Formula & Symmetry & Case & experiment & Method & Remark & Result \\
\hline
HfTiRuN3 & P3m1, #156 & - & - & PET-OMAD-S (machine-learned potential) & - & softest optical mode frequency at q = 0 (negative if unstable) 115.1 cm⁻¹ \\
Nb2Cr2CN & P4mm, #99 & uniaxial [100] strain of -3% & - & PBEsol & - & volume per atom 10.9 Å³ per atom \\
Hf2ZrNbO8 & Pmm2, #25 & - & - & PBE & - & volume per atom 11.2 Å³ per atom \\
ScInN2 & P4/mmm & +1% uniaxial strain along [001], other dimensions held & - & PBEsol & - & energy relative to the unstrained structure 1.134 meV atom⁻¹; uniaxial stress (+ tensile, − compressive) 2.880 GPa \\
rhombohedral KNbO3 & R3m, #160 & uniaxial [0001] strain of -1% & - & HSE06@PBE & - & theoretical bandgap energy 4.21 eV \\
MgZn4O5 & I-4m2, #119 & uniaxial [001] strain of -0.75% & Mg0.2Zn0.8O (wurtzite, P63mc): band gap = 3.58 eV (film, 300 K, UV-Vis transmittance and reflectance) & r2SCAN+D4 & - & theoretical bandgap energy 1.56 eV \\
WMoAl10 & P312, #149 & at 8 GPa & - & LDA & - & volume per atom 14.1 Å³ per atom \\
Ti4ZnSnC2 & P-6m2 & - & - & PET-OMat-S (machine-learned potential) & without LO-TO splitting & top zone-centre optical mode 622 cm⁻¹ \\
K2SnBrClI4 & I4mm, #107 & - & - & PBE & doubtful & harmonic average of the effective mass of holes over crystal directions 0.968 m0 \\
HfZr2Ti3N6 & Cm, #8 & +1.5% biaxial strain parallel to (001) & - & PBEsol & - & volume per atom 10.8 Å³ per atom \\
ScAlN2 & P3m1, #156 & +3% biaxial strain parallel to (0001) & - & PBE & - & energy relative to the unstrained structure 13.01 meV atom⁻¹; mean in-plane normal stress in the tension-positive convention 4.973 GPa \\
Cs2InScH6 & Fm-3m, #225 & at the lattice parameters of Cs2InAlH6 & - & PBEsol & - & mean nearest-neighbour distance 2.236 Å; ⟨d_NN⟩ (Sc site, 6-fold coordination) 1.986 Å \\
Cu3Au-type PdCu3 & - & - & PdCu3 (Fm-3m): Debye temperature = 323 K (calorimetric, disordered) & PW91 & - & Hill-averaged Poisson ratio 0.360; longitudinal acoustic velocity (polycrystalline average) 4.831 km s⁻¹; transverse elastic wave velocity in the polycrystal 2.260 km s⁻¹; Debye temperature derived from elastic moduli 324.2 K \\
Hg3P2 & Ia-3, #206 & - & - & MACE-MPA-0 (machine-learned potential) & - & volume per atom 25.4 Å³ per atom \\
cubic BaTiO3 & - & -0.75% biaxial strain parallel to (110) & unstrained BaTiO3 (Pm-3m): volume = 12.86 Å³/atom (diffraction) & PET-OMat-S (machine-learned potential) & - & volume per atom 13.0 Å³ per atom \\
Cd2MgSe3 & P3m1, #156 & - & - & LDA & - & single-crystal elastic constant C33 87.44 GPa; single-crystal elastic constant C44 12.43 GPa; Hill-averaged Poisson ratio 0.386; longitudinal acoustic velocity (polycrystalline average) 3.943 km s⁻¹; transverse elastic wave velocity in the polycrystal 1.699 km s⁻¹; Debye temperature derived from elastic moduli 191.6 K \\
Cu2O & Pn-3m & +2.4% biaxial strain in the (111) plane, other dimensions held & - & PET-OMAD-S (machine-learned potential) & - & softest optical mode frequency at q = 0 (negative if unstable) 18.20 cm⁻¹ \\
WPt & P4/nmm, #129 & - & - & PBEsol & - & transverse elastic wave velocity in the polycrystal 2.286 km s⁻¹; Debye temperature derived from elastic moduli 308.0 K \\
Mg2Ni & C2/m, #12 & at 20 GPa & - & PBE & - & electronic DOS in a window of about ±0.4 eV centered on the Fermi energy 0.348 states/eV per atom; ΔH relative to P6222 416.3 meV atom⁻¹ \\
PbTe & Cmcm, #63 & - & PbTe (Fm-3m): electron mass = 0.22 m_e (mean value) & r2SCAN & - & conduction-band effective mass 0.20 m0 \\
Ge2HfTiO6 & I4mm, #107 & - & - & PBEsol & - & softest optical mode frequency at q = 0 (negative if unstable) -188.9 cm⁻¹; mean high-frequency relative permittivity 6.217; n_∞ (orientational average) 2.493; optical anisotropy Δn (n_e − n_o) -0.087 \\
Mg2SnSiN4 & Ama2, #40 & - & - & MACE-MPA-0 (machine-learned potential) & - & formation enthalpy -0.73 eV atom⁻¹ \\
MoSSe & P-6m2, #187 & +2% biaxial strain parallel to (0001) & - & HSE06@PBE & - & theoretical lowest direct bandgap 1.224 eV \\
Hg2SSe & P3m1, #156 & - & - & PET-OMat-S (machine-learned potential) & - & softest optical mode frequency at q = 0 (negative if unstable) 23.84 cm⁻¹ \\
W3MoO12 & Pmm2 & - & - & PBE & - & formation enthalpy -2.11 eV atom⁻¹ \\
HfMoSe4 & - & two-dimensional (2D) nanosheet, at the lattice parameters of VMoSe4 & - & PBE & - & theoretical bandgap energy 0.00 eV \\
Pb3Si3N8 & C2, #5 & - & - & PET-OMat-S (machine-learned potential) & - & formation enthalpy 0.10 eV atom⁻¹ \\
CdTiCl6 & - & two-dimensional (2D) nanosheet, under an in-plane biaxial strain of +1.6% & - & HSE06 & - & theoretical bandgap energy 3.37 eV \\
trigonal Se & - & -0.8% biaxial strain parallel to (10-10) & unstrained Se (P3221): volume = 27.10 Å³/atom (diffraction) & vdW-DF-cx & - & volume per atom 24.1 Å³ per atom \\
Cd2SSe & Cm, #8 & -0.5% biaxial strain parallel to (100) & - & MACE-MPA-0+D3(BJ) (machine-learned potential) & - & volume per atom 27.0 Å³ per atom \\
In3Al2GaSe4Te2 & - & two-dimensional (2D) nanosheet, uniaxial ε = +3% along the shortest lattice translation & - & PBEsol & - & ionization potential (IP) 5.68 eV \\
HgPbSTe & P4/mmm & at 1.5 GPa & - & SevenNet-0 (machine-learned potential) & - & volume per atom 28.3 Å³ per atom \\